First-principles data

## Zr<sub>3</sub>GeP in Cm, #8, Cm atomic arrangement with 50% mixed pairs
HSE06 results
remark: doubtful: it includes the strain energy of another functional's geometry
ΔH<sub>f</sub>: -0.97 eV atom⁻¹

## BaSc<sub>2</sub>Te<sub>4</sub>O<sub>12</sub> in P-1, #2
mBJ results
hole conductivity effective mass (directional harmonic mean): 1.769 m_e

## B2 VRu in Pm-3m, #221, -1.2% [111] uniaxial strain
SCAN results
calculated band gap E<sub>g</sub>: 0.00 eV
experimental value: unstrained VRu (CsCl type, Pm-3m): band gap = 0 eV (a metal, no gap)

## Sc-Ni-Cu compound Sc<sub>2</sub>Ni<sub>3</sub>Cu<sub>3</sub> in R32, #155
SCAN+rVV10 results
remark: doubtful: it includes the strain energy of another functional's geometry
ΔH<sub>f</sub>: -0.29 eV atom⁻¹

## PbSn<sub>4</sub>Se<sub>5</sub> (lead tin selenide) in C2/m, #12
SevenNet-l3i5 (machine-learned potential) results
remark: without LO-TO splitting
highest-frequency Γ mode without LO–TO splitting: 137 1/cm

## In<sub>3</sub>GaAl<sub>2</sub>P<sub>6</sub> (indium gallium aluminum phosphide) in C222, #21
HSE06 results
calculated band gap E<sub>g</sub>: 2.28 eV

## NiAs-type TiTe
LDA results
mean atomic volume: 20.2 Å³/atom
experimental value: volume = 20.34 Å³/atom (diffraction)

## Ti<sub>2</sub>InGe (titanium indium germanide) in P4/mmm, #123
vdW-DF2 results
lowest zone-center optical phonon frequency (negative if imaginary): 78.31 1/cm